Computed values

r2SCAN run on CrMn4Cu2Al5Si6 [P4mm] finished: B0 = 173 GPa
r2SCAN run on tetragonal In4S3 [P42/m, tetragonal] finished: B0 = 21 GPa
r²SCAN+rVV10 run on orthorhombic GeSe (germanium selenide) [Cmcm, orthorhombic] finished: B0 = 29 GPa; vs expt.: GeSe (Pnma): bulk modulus = 37.9 GPa
r2SCAN run on monoclinic IrScSe3 [P21/c, monoclinic], NM calculation finished: B0 = 98 GPa
r2SCAN run on Pb2TiVO6 [I4mm] finished: B0 = 70 GPa
r²SCAN+U run on monoclinic FeLaGe2O7 [P21/c, monoclinic] finished: B0 = 135 GPa
r2SCAN run on monoclinic SrTh2GeNb2O12 [C2/c, monoclinic] finished: B0 = 146 GPa
r2SCAN run on GdTa3O6 [P6322] finished: B0 = 177 GPa